First-principles data

Calculations on YCuMnGe2 in #119 with MACE-MPA-0 (machine-learned potential) (remark: without LO-TO splitting) yield a highest-frequency Γ mode without LO–TO splitting of 222 cm^-1.

With RPA@r²SCAN, we obtain for NaLiCdO2 in #156 an E_form of -1.55 eV atom⁻¹.

Calculations on NbBSe in #166 (ε_[1-100] = +1.5%, uniaxial) with rev-vdW-DF2 yield a N(E) within ~0.2 eV of EF of 0.233 states/eV per atom.

Calculations on Ag2Se in #164 with hybrid DFT (HSE06) yield a N(E) within ~0.2 eV of EF of 0.063 states/eV per atom.

Calculations on BaPdZn2Al in Imm2 (at 2 GPa) with HSE12s yield a N(E) within ~0.2 eV of EF of 0.464 states/eV per atom.

With DFT (PBEsol), we obtain for AgMn2InTe4 in #121 (-0.75% equibiaxial strain in (001)) (remark: without LO-TO splitting) a highest-frequency Γ mode without LO–TO splitting of 202 cm^-1.

Measurements on unstrained BeTe (zinc blende, F-43m) find a smallest direct gap of 4.1 eV (300 K, optical reflection). With hybrid DFT (HSE06), we obtain for B3 BeTe (ε_[110] = -2.25%, uniaxial) a calculated minimum direct band gap of 4.196 eV, an E_strain of 4.217 meV atom⁻¹ and a uniaxial tensile stress (negative in compression) of -2.662 GPa.

With DFT (r2SCAN), we obtain for Al5P3NSb in #160 a wavenumber of the lowest-lying optical phonon at the Brillouin zone centre (negative if imaginary) of 51.25 cm^-1.

Calculations on CrO2 in #205 with DFT (r2SCAN) yield a wavenumber of the lowest-lying optical phonon at the Brillouin zone centre (negative if imaginary) of 227.9 cm^-1.

With DFT-LDA, we obtain for SrScAg5 in #119 a N(E) within ~0.2 eV of EF of 0.576 states/eV per atom.

Calculations on Ti4AgAl3 in #139 with DFT (r2SCAN) yield a calculated E_gap of 0.00 eV.

Calculations on HPbSeCl in #12 (ε_biax = +3% in the (001) plane, all other strains zero) with hybrid DFT (HSE06) yield a calculated E_gap of 2.42 eV.

Calculations on ordered Zn0.5Cd0.5Se0.75Te0.25 in #6 with SevenNet-l3i5 (machine-learned potential) yield a volume per atom of 28.2 Å3/atom.

Calculations on Cs2CdCl3I in #107 with DFT (PBEsol) yield a wavenumber of the lowest-lying optical phonon at the Brillouin zone centre (negative if imaginary) of 32.88 cm^-1, an average ε∞ of 3.231, a mean long-wavelength refractive index of 1.798 and a signed birefringence (nε − nω) of -0.013.

With WC+SOC, we obtain for TiIrRhPt in #47 (ε_[100] = +1.5%, uniaxial) a N(E) within ~0.2 eV of EF of 0.543 states/eV per atom and an average Fermi velocity of 4.823 10⁵ m/s.

Experimentally, LiNbO3 (R3c) has a volume of 10.62 Å³/atom (diffraction). Calculations on LiNbO3 in #99 with SevenNet-l3i5 (machine-learned potential) yield a volume per atom of 13.2 Å3/atom.

With DFT (PBEsol), we obtain for Na2CdGeSe4 in #121 an incompressibility of 29 GPa.

Calculations on orthorhombic OsB2 in #59 (+1% equibiaxial strain in (001)) with hybrid DFT (HSE06) yield a N(E) within ~0.2 eV of EF of 0.133 states/eV per atom, an E_strain of 4.063 meV atom⁻¹ and a direction-averaged in-plane stress σip (positive for tension) of 7.031 GPa.

Calculations on ZrNiAuAl in P-6m2 with r²SCAN+rVV10 yield a N(E) within ~0.2 eV of EF of 0.449 states/eV per atom.

With MS1, we obtain for Sr2AlNbO6 in #87 (remark: doubtful) an E_form of -3.15 eV atom⁻¹.

With PET-OMat-S (machine-learned potential), we obtain for ordered HgS0.75Te0.25 in #115 (remark: without LO-TO splitting) a highest-frequency Γ mode without LO–TO splitting of 233 cm^-1.

With hybrid DFT (HSE06), we obtain for BeCd2ZnTe4 in #160 (+3% equibiaxial strain in (0001)) a volume per atom of 31.6 Å3/atom.

With PBEsol+D3, we obtain for ZnSb2S in #160 an incompressibility of 46 GPa.

With DFT-LDA, we obtain for Nb5Fe in #123 (+0.8% equibiaxial strain in (001)) a volume per atom of 16.3 Å3/atom.

Calculations on Ca2HfNbSb4 in P2/m with DFT (r2SCAN) yield a mean distance d_avg of the 6 nearest atoms from the Nb site of 2.871 Å.

Calculations on Nb3Se2Te4 in #156 (at 2 gigapascals) with r²SCAN+rVV10+SOC yield a N(E) within ~0.2 eV of EF of 0.962 states/eV per atom.

With SevenNet-l3i5 (machine-learned potential), we obtain for Fe2Pd3Au in #123 an incompressibility of 188 GPa.

With DFT (r2SCAN), we obtain for BaLuPd2Ga2 in #164 a N(E) within ~0.2 eV of EF of 0.693 states/eV per atom, a Drude plasma energy ħω_p averaged over directions of 4.249 eV, an in-plane Drude plasma frequency of 4.938 eV, a directionally averaged resistivity–mean free path product of 15.02 10⁻¹⁶ Ω m², an in-plane ρλ product of 11.82 10⁻¹⁶ Ω m² and a c-axis resistivity scaling figure of merit (ρ0λ) of 32.80 10⁻¹⁶ Ω m².

Calculations on LuScAu2O6 in #10 (+4.5% equibiaxial strain in (100)) with optB88-vdW yield an E_strain of 49.93 meV atom⁻¹ and a direction-averaged in-plane stress σip (positive for tension) of 12.23 GPa.

With DFT (r2SCAN), we obtain for ordered Cs0.5Li0.5I in #129 a volume per atom of 42.1 Å3/atom.

With DFT (PBEsol), we obtain for Sr2Ir3Ag in #166 (remark: doubtful) an e-ph resistivity at 300 K (I ∥ ab) of 108.7 uOhm cm, a ρc (phonon-limited, 300 K) of 417.4 uOhm cm, an e-ph coupling constant of 1.440 and an average distance an electron travels between collisions at 300 K of 1.391 nm.

Calculations on Ti2CoAl3 in #123 (in the Mn2CoAl3 lattice) with DFT (r2SCAN) (remark: without LO-TO splitting) yield a highest-frequency Γ mode without LO–TO splitting of 459 cm^-1.